First-principles data

cubic LaB6 (lanthanum hexaboride) in Pm-3m was studied in LAK, where its calculated E_gap equals 0.00 eV.
As measured, NaBO2 (R-3c) has a volume of 11.08 Å³/atom (diffraction). Within BLYP, NaBO2 in R-3c is found to have a volume of 11.7 Å^3/atom.